Computed values

AgW (space group Pmma) was studied in DFT (LDA), where its formation enthalpy equals 0.62 eV/atom.

Within DFT-PBEsol, a two-dimensional crystal of Y₂Te₂Se is found to have an EA of 4.97 eV.

Within r2SCAN+rVV10, SnInCu (space group I4mm) (remark: doubtful: it includes the strain energy of another functional's geometry) is found to have a formation enthalpy of 0.15 eV/atom.

Ga₆Ni₈Fe₈Si₇ (space group Fm3̄m) was studied in DFT-PBE, where its a-axis lattice constant equals 11.22 Å.

Sn4ZrSe10 (space group P-3m1) was studied in PBE+D3(BJ) (remark: doubtful: the gap is so narrow that the bands may be inverted), where its electron band mass equals 0.38 m_0.

Within revTPSS, SnTiMoTe6 (space group Cm) (+1% biaxial strain in the (001) plane) is found to have a DOS near E_F (about ±0.2 eV) of 0.507 states/eV per atom.

Within PET-OMat-S (machine-learned potential), VPtPd2Si4 (space group Pm) is found to have a Voigt–Reuss–Hill shear modulus of 57.05 GPa, a VRH Young's modulus of 151.9 GPa, a Poisson's ratio (Voigt–Reuss–Hill average) of 0.332, a v_L (polycrystal) of 5.313 km s⁻¹, a polycrystalline shear wave velocity of 2.667 km s⁻¹ and a Debye temperature Θ_D from the average sound velocity of 362.9 K.

Mo2STe3 (space group P3m1) (-2% biaxial strain in the (0001) plane) was studied in rev-vdW-DF2, where its average volume per atom equals 22.5 Å^3/atom.

Experimentally, CdS (F-43m) has a volume of 24.81 Å³/atom (diffraction). Within MS2, zinc-blende cadmium monosulfide (space group F4̄3m) is found to have an average volume per atom of 25.4 Å^3/atom.

Within DFT-PBEsol, ordered Mg₀.₂₅Cd₀.₅Zn₀.₂₅O (space group P3m1) is found to have a lowest ω_opt(Γ) (< 0 if imaginary) of 35.51 cm^-1.

NbLaSr₂O₆ (space group P4/mmm) was studied in DFT-PBEsol, where its average volume per atom equals 15.8 Å^3/atom.

Within DFT-PBE, strontium magnesium tungstate (space group I4/m) (-2.4% biaxial strain in the (001) plane) (remark: doubtful) is found to have a hole effective mass (harmonic mean over directions) of 8.064 m_0.

In the lab, TaN (P6/mmm) shows a volume of 11.31 Å³/atom (diffraction). Within DFT (LDA), δ-tantalum(III) nitride (space group Fm3̄m) is found to have an average volume per atom of 10.4 Å^3/atom.

PbRh₆Ge (space group P6̄m2) (+2.4% biaxial strain in the (0001) plane, other dimensions held) was studied in DFT-PBEsol, where its DOS near E_F (about ±0.2 eV) equals 0.920 states/eV per atom.

Within PET-MAD-S 1.6+D3(BJ) (machine-learned potential), ordered In₀.₅Ga₀.₅S₀.₇₅Se₀.₂₅ (space group P3m1) (remark: without LO-TO splitting) is found to have a top zone-centre optical mode of 332 cm^-1.

Within DFT-r2SCAN, a two-dimensional crystal of diantimony trisulfide is found to have a hole effective mass (harmonic mean over directions) of 1.681 m_0.

Within DFT-PBEsol, W₃VGe₂Si₆ (space group Cm) (-2% biaxial strain in the (100) plane) is found to have a first-shell Ge bond distance (max.) of 2.657 Å and a perpendicular strain ε_⊥ along the (100) normal of 0.890 %.

Al₃PAs₂ (space group Imm2) (on the lattice of Ga3PAs2) was studied in BLYP, where its hole effective mass (harmonic mean over directions) equals 0.246 m_0.

Within DFT-PBE, SnTiCa₂O₆ (space group P4/mmm) is found to have a calculated bandgap energy of 1.79 eV.

As measured, unstrained BiFeO3 (rhombohedrally distorted perovskite, R3c) has an ordered moment of 4.11 μB (single crystal, for Fe). rhombohedral bismuth iron oxide (space group R3c) (+3.6% biaxial strain in the (0001) plane) was studied in DFT-PBE, where its largest single-site spin moment (m_max) equals 3.908 Bohr magnetons.

Within DFT-PBE, AuLiSb (space group P4₂/mmc) (remark: doubtful: it includes the strain energy of another functional's geometry) is found to have an energy relative to the F4̄3m ordering of 32.83 meV/atom.

Pb₂Ag₂ZrSr (space group P6̄2m) (at 2 GPa) was studied in DFT-PBE, where its average volume per atom equals 24.7 Å^3/atom.

In the lab, KF (Fm-3m) shows a band gap of 11.0 eV (NaCl structure, approximate value). potassium fluoride (space group Fm3̄m) was studied in HSE06@PBE, where its calculated lowest direct band-gap energy E_dir equals 8.389 eV.

Experimentally, unstrained Si3N4 (P63/m) has a volume of 10.39 Å³/atom (150 K, diffraction). γ-trisilicon tetranitride (+1% biaxial strain in the (001) plane) was studied in DFT-PBE, where its average volume per atom equals 8.5 Å^3/atom.